Simulation summary

* Hg2Cd4SSe5 (space group P3m1, No. 156), neutral Cd monovacancy (VCd) (site 4 of 4), 36-atom supercell: PBE average displacement of first-nearest-neighbor atoms away from the defect site -0.166 Å, displacement d_max of the most displaced host atom 0.251 Å
* MgGeN2 (space group P3m1, No. 156), (11-20)-oriented surface, 9.7 Å thick layer: HSE06 E_vac − E_CBM 3.7 eV
* Ga2SeS (space group P3m1, No. 156), sheet, 4 monolayers: HSE06@PBE computed E_gap 2.0 eV
* BN (space group P-6m2, No. 187), sheet, 2 monolayers: PBE0@PBE computed E_g (direct) 6.660 eV [measured: BN (hexagonal (h-BN), P63/mmc): smallest direct gap = 6.45 eV (film, doped, 300 K, photocurrent excitation spectroscopy)]